DFT results

crystal	symmetry	case	functional	result	experiment
CuAl2-type FeZr$_{2}$ (101) surface	-	10.4 Å thick film	GGA-PBEsol	density of states within about 0.2 eV of the Fermi level 1.218 states/eV per atom	-
In$_{3}$Au$_{2}$Sb	R3m, #160	gold-site cadmium (next to 5 In and 3 Sb), site fraction 1/8	GGA-PBEsol	substitution energy 0.8 eV	-
Al$_{4}$B$_{4}$N$_{4}$AsP$_{3}$	P$\bar{6}$m2, #187	-	PBE+D3(BJ)	formation energy -0.4 eV per atom	-
MoWTa$_{2}$N$_{4}$	P$\bar{6}$m2, #187	tungsten-site hafnium, site fraction 1/4	GGA-PBE	density of states within about 0.4 eV of the Fermi level 0.314 states/eV per atom	-
InY$_{3}$N$_{4}$	R$\bar{3}$m, #166	neutral missing indium atom, 32-atom supercell under +1.2% (0001) biaxial strain ({111} of the parent cubic lattice)	GGA-PBE	mean outward shift of the defect site's first shell of neighbours 0.129 Å; largest shift of a host atom 0.130 Å	-
SnGeSi$_{2}$O$_{8}$	C2, #5	-	GGA-PBE	formation energy -2.1 eV per atom	-
AlCoFe$_{2}$	P4/mmm, #123	neutral missing cobalt atom, vs. pure elements, 32 atoms/cell	GGA-PBE	formation energy 1.6 eV	-
Al$_{3}$CuNi	P$\bar{3}$m1, #164	copper-site lithium, site fraction 1/6	GGA-PBEsol	substitution energy 0.8 eV	-
BAlAsBi	R3m	(11-20) surface, 3.9 Å film	MS2	ionization potential 5.2 eV	-
ordered Si$_{0.5}$Ge$_{0.125}$Sn$_{0.375}$	Cm, #8	neutral missing silicon atom (site 2 of 3), vs. pure elements, 32 atoms/cell	SevenNet-0 (machine-learned potential)	formation energy 1.0 eV	-
Bi$_{2}$Sb$_{2}$SeS$_{3}$Te$_{2}$	-	neutral sulfur-on-antimony antisite (3-fold site) in a sheet, 20-atom supercell	GGA-PBE	height between the outermost atoms 7.496 Å; mean outward shift of the defect site's first shell of neighbours 0.135 Å; largest shift of a host atom 0.853 Å	-
ScSbSe$_{2}$Te	R3m, #160	two-dimensional structure, 1-layer slab	PBE+D3(BJ)	cleavage energy 0.6 J/m²	-
GaPt$_{2}$Sb (100) surface	Pmn2$_{1}$, #31	7.6 Å thick film	GGA-PBEsol	surface energy 1.2 J/m²	-
ordered GeS$_{0.5}$Se$_{0.5}$	Pmn2$_{1}$, #31	sulfur-site arsenic, 12.5% As-doped	rev-vdW-DF2	calculated widest gap near the Fermi level 0.774 eV; calculated gap between filled and empty levels 0.000 eV	undoped GeS0.5Se0.5 (alloy, Pnma): band gap 1.28 eV (optical absorption)
wurtzite CdS	P63mc	(10-10) surface, 14.5 Å film	PBE0@PBE	electron affinity 4.1 eV	CdS (P63mc): electron affinity 4.5 eV (n-type)
SnSi4Ge5	Cm	Bi substituting for Ge (site 5 of 5), 1 in 15	GGA-PBEsol	lattice constant a 13.32 Å; lattice constant b 4.038 Å; mean distance from the doped site to its 4 nearest neighbours 2.728 Å; change in volume per atom 2.019 %	-